Relaxed structures from a DFT study of Pt on Ba's site in BaTiO3 (P4mm)

They can include metastable forms and reference structures, such as a clean host or a free molecule. Learned potentials proposed many of the starting structures, and made any amorphous part.

A periodic cell (Ba11O36PtTi12, charge +4), relaxed in HSE06 with forces of up to 0.14 eV/Å left:
60
Lattice="-3.972 -7.944 -4.1134 3.972 -7.944 4.1134 -7.944 3.972 4.1134" pbc="T T T"
O -3.878 -9.699 -2.266
O -1.997 -11.897 -2.055
Ti -5.737 -6.132 -2.119
Ti -1.995 -5.956 -2.066
O -2.004 -4.086 -2.066
O -6.012 -7.903 -1.922
Ti -1.874 -9.721 -1.812
O -3.952 -5.996 -1.795
O -1.816 -7.905 -1.745
Ba -8.006 -3.974 -0.062
Ba -3.935 -11.923 -0.029
O -2.017 -9.933 0.027
Ba -3.951 -7.935 0.031
Ba -3.944 -3.969 -0.032
O -5.959 -1.981 0.042
O -1.528 -14.158 0.118
O -5.894 -9.948 0.12
O -5.975 -5.932 0.111
O -1.916 -5.909 0.129
O -2.043 -2.061 0.069
O -11.19 -5.271 0.626
Ti -5.843 -9.812 1.9
Ti -1.996 -6.029 1.939
Ti -5.919 -5.853 1.886
Ti -2.102 -2.049 1.859
Ti -6.023 -1.947 1.868
O -1.945 -11.878 2.035
O -8.003 -5.957 2
O -7.917 -1.966 1.995
O -4.038 -9.999 2.14
Ti -1.857 -10.034 2.057
O -0.062 -9.866 2.09
O -5.948 -7.965 2.106
O -2.002 -7.866 2.075
O -3.975 -5.913 2.058
O -5.975 -3.969 2.062
O -1.878 -3.882 2.118
O -3.953 -1.992 2.057
O -5.906 -0.003 2.088
O -7.906 -9.929 2.166
O 0.117 -6.015 2.165
Pt -7.839 -11.35 3.473
Ba -3.977 -7.939 4.024
Ba -3.966 -3.933 4.027
Ba -3.95 0.013 4.04
Ba -7.864 -7.896 4.118
Ba 0.112 -7.946 4.053
O -1.979 -5.914 4.135
Ba -7.949 0.035 4.093
Ba -7.841 -3.933 4.166
O -6.293 -10.228 4.28
O -5.947 -5.9 4.326
O -5.93 -1.986 4.261
Ti -1.962 -6.028 5.89
Ti -5.997 -1.82 6.041
O -3.943 -6.21 6.126
Ti -5.725 -5.972 6.126
O -0.129 -5.876 6.189
O -2.327 -4.075 6.465
O -5.474 -4.03 6.452

A periodic cell (Ba11O36PtTi12, charge +6, net moment 2 μB), relaxed in DD-RSH-CAM with forces of up to 0.13 eV/Å left:
60
Lattice="-3.972 -7.944 -4.1134 3.972 -7.944 4.1134 -7.944 3.972 4.1134" pbc="T T T"
O -3.78 -9.501 -2.543
O -2.047 -11.779 -2.066
Ti -5.638 -6.134 -2.112
O -1.956 -4.078 -2.024
O -5.995 -7.895 -1.942
O -1.794 -7.978 -1.796
O -3.888 -6.026 -1.829
Ti -1.873 -6.04 -1.76
Ti -1.73 -9.87 -1.685
Ba -7.989 -4.03 -0.061
O -5.888 -9.91 0.038
Ba -3.915 -3.997 -0.009
O -5.995 -2.033 0.022
O -1.562 -14.104 0.113
O -1.974 -9.975 0.072
Ba -3.917 -7.962 0.056
O -5.954 -5.952 0.109
O -1.867 -5.949 0.074
O -2.054 -2.024 0.061
O -11.315 -4.974 0.484
Ti -5.86 -9.821 1.801
Ti -6.009 -2.018 1.845
Ti -5.877 -5.913 1.872
Ti -2.167 -2.016 1.862
O -3.931 -5.925 2.035
O -7.933 -2.009 2.022
O -3.996 -1.988 2.038
O -5.961 -0.031 2.001
O -1.94 -11.931 2.061
Ti -1.858 -10.107 2.131
O -4.075 -10.022 2.118
O -0.088 -9.912 2.126
O -7.947 -9.8 2.128
O -5.92 -7.953 2.086
O -1.982 -7.845 2.086
Ti -1.997 -6.073 2.063
O -7.912 -5.992 2.11
O -5.959 -3.976 2.06
O -1.841 -3.805 2.091
O 0.109 -5.975 2.159
Ba -4.019 -7.994 4.046
Ba 0.138 -7.941 4.049
Ba -3.998 -3.943 4.031
Ba -3.963 0.027 4
O -2.008 -5.929 4.067
Ba 0.023 -4.025 4.144
Ba -7.944 -0.005 4.111
O -6.41 -10.307 4.233
Ba -7.793 -7.911 4.203
Ba -7.772 -3.986 4.231
O -5.953 -1.939 4.265
O -5.913 -5.934 4.4
Ti -2.027 -6.103 5.854
Ti -6.017 -1.795 6.018
Ti -5.729 -6.054 6.183
O -3.929 -6.147 6.237
O -0.296 -5.86 6.262
O -5.528 -3.921 6.394
O -2.402 -3.916 6.365
Pt -3.972 -3.307 7.487

A periodic cell (Ba11O36PtTi12, charge +4), relaxed in DD-RSH-CAM with forces of up to 0.19 eV/Å left:
60
Lattice="-3.972 -7.944 -4.1134 3.972 -7.944 4.1134 -7.944 3.972 4.1134" pbc="T T T"
O -3.86 -9.724 -2.248
Ti -5.721 -6.13 -2.138
Ti -2.005 -5.973 -2.064
O -1.988 -4.086 -2.052
O -1.977 -11.902 -2.032
O -6.001 -7.894 -1.934
Ti -1.866 -9.718 -1.804
O -3.941 -5.997 -1.801
O -1.815 -7.886 -1.734
Ba -8.019 -3.979 -0.084
Ba -3.944 -11.91 -0.024
O -2.009 -9.925 0.024
Ba -3.94 -7.94 0.031
Ba -3.941 -3.973 -0.042
O -5.975 -1.988 0.017
O -1.531 -14.148 0.124
O -5.919 -9.939 0.126
O -5.975 -5.938 0.098
O -2.036 -2.067 0.062
O -1.912 -5.902 0.15
O -11.158 -5.304 0.656
Ti -6.039 -1.964 1.832
Ti -2.113 -2.041 1.848
Ti -5.861 -9.799 1.892
Ti -2.012 -6.026 1.949
Ti -5.917 -5.852 1.863
O -1.954 -11.873 2.022
O -7.992 -5.94 2.002
O -5.969 -3.966 2.046
O -7.898 -1.972 1.993
O -3.952 -1.984 2.034
O -5.909 -0.016 2.049
O -4.061 -9.99 2.127
Ti -1.863 -10.035 2.07
O -0.086 -9.866 2.095
O -5.958 -7.955 2.095
O -2.005 -7.851 2.079
O -3.985 -5.917 2.051
O -1.884 -3.862 2.117
O -7.904 -9.93 2.187
O 0.128 -6.006 2.179
Pt -7.833 -11.347 3.475
Ba 0.116 -7.952 4.045
Ba -3.998 -7.94 4.022
Ba -3.98 -3.93 4.025
Ba -3.955 0.011 4.018
Ba -7.845 -7.877 4.131
O -1.993 -5.912 4.117
Ba -7.941 0.017 4.106
Ba -7.833 -3.925 4.176
O -6.286 -10.228 4.294
O -5.913 -1.979 4.292
O -5.942 -5.891 4.359
Ti -1.979 -6.053 5.869
O -3.927 -6.225 6.137
Ti -5.704 -5.988 6.144
Ti -5.992 -1.806 6.06
O -0.17 -5.882 6.19
O -2.343 -4.074 6.46
O -5.446 -4.049 6.467
